DFT results

Crystal & Space group & Case & Method & Remark & Highest phonon wavenumber at q = 0 (without LO–TO splitting) [cm^-1] & expt. \\
\hline
MoWTe$_4$ & - & atomically thin sheet, isotropic in-plane strain of +1.6% & r²SCAN & without LO-TO splitting & 280 & - \\
SnGeSiO$_6$ & P2 & - & rigid-ion Morse (force field) & without LO-TO splitting & 1050 & - \\
Nb$_2$Si$_4$C$_3$Ge$_3$ & P3m1 & - & PET-OMAD-S (machine-learned potential) & without LO-TO splitting & 737 & - \\
AlGaBAs$_3$ & P3m1 & ε$_{biax}$ = -0.8% in the (0001) plane & GGA-PBE & without LO-TO splitting & 614 & - \\
Sn$_2$S$_3$Se & P3m1 & at p = 0.5 GPa & PBE+D3(BJ) & without LO-TO splitting & 336 & - \\
In4PAs3 & Cmm2 & +2.4% biaxial strain in the (100) plane & GFN1-xTB (tight binding) & without LO-TO splitting & 316 & - \\
Bi$_2$O$_2$Se & I4/mmm & [001] axis strained uniaxially by +1.5% & GGA-PBEsol & without LO-TO splitting & 434 & - \\
SbB$_5$N$_6$ & Amm2 & - & PET-OMat-S+D3(BJ) (machine-learned potential) & without LO-TO splitting & 1570 & - \\
SnLi$_2$N$_2$ & P-3m1 & shear strain of +3.38% between the [0001] and [1-100] directions & MACE-MPA-0 (machine-learned potential) & without LO-TO splitting & 518 & - \\
Al$_6$P$_2$NAs$_3$ & P31m & - & GGA-PBE & without LO-TO splitting & 573 & - \\
Li2MgSb & P4/mmm & - & r²SCAN & without LO-TO splitting & 356 & - \\
cubic HgTe & F-43m & at p = 2 GPa & PET-OMat-S (machine-learned potential) & without LO-TO splitting & 114 & HgTe (zinc blende, F-43m): highest zone-centre phonon 116 cm⁻¹ (film, 1.5 K, resonant Raman scattering) \\
CaF2-type CoSi$_2$ & - & - & SevenNet-l3i5 (machine-learned potential) & without LO-TO splitting & 300 & - \\
θ-Ga$_2$Cu & - & -2.25% equibiaxial strain in (001), other strain components zero & MACE-MPA-0 (machine-learned potential) & without LO-TO splitting & 221 & - \\
YScPb & I4/mmm & - & GGA-PBE & without LO-TO splitting & 211 & - \\
Zn$_3$MgO$_4$ & P3m1 & ε$_{biax}$ = +2.4% in the (0001) plane & r2SCAN+D3(BJ)-ATM & without LO-TO splitting & 585 & - \\
Y$_2$TiGe$_2$ & P4/mbm & - & PET-OMat-S (machine-learned potential) & without LO-TO splitting & 210 & - \\
Ru$_2$TaTi & Fm-3m & at p = 12 GPa & revPBE & without LO-TO splitting & 235 & - \\
γ-AlH$_3$ & - & ε = +2% along [100], all other strain components zero & GGA-PBEsol & without LO-TO splitting & 1952 & - \\
ScKN$_2$I$_2$ & P4/mbm & - & PET-OMat-S (machine-learned potential) & without LO-TO splitting & 1803 & - \\
TaSiCSn & Pmm2 & - & GGA-PBE & without LO-TO splitting & 806 & - \\
Zn$_2$CdO$_3$ & I-4m2 & - & PET-MAD-S 1.6+D3(BJ) (machine-learned potential) & without LO-TO splitting & 530 & - \\
Ti2ZrS6 & P-3m1 & - & PBE+D3(BJ) & without LO-TO splitting & 376 & - \\
PbMg & Pmma & ε$_{biax}$ = +1.5% in the (001) plane & GGA-PBEsol & without LO-TO splitting & 170 & - \\
Mn3TeO6 & R3 & - & PET-OMat-S (machine-learned potential) & without LO-TO splitting & 631 & - \\
NbZrSi$_2$ & Immm & - & PET-OMat-S (machine-learned potential) & without LO-TO splitting & 371 & - \\
CuAu-ordered GaInSb$_2$ & - & - & GGA-PBE & without LO-TO splitting & 190 & - \\
AuCuSn2 & P-6m2 & - & PET-OMat-S (machine-learned potential) & without LO-TO splitting & 220 & - \\
KGeI2Br & P4/mmm & - & GGA-PBEsol & without LO-TO splitting & 77 & - \\
Ge$_5$C$_3$ & P-43m & [001] axis strained uniaxially by -2% & GGA-PBE & without LO-TO splitting & 600 & - \\
PbSi2C3 & Imm2 & +0.8% uniaxial strain along [010] & GGA-PBE & without LO-TO splitting & 810 & - \\
MoHfN$_2$F$_2$ & P-4m2 & - & GGA-PBEsol & without LO-TO splitting & 650 & - \\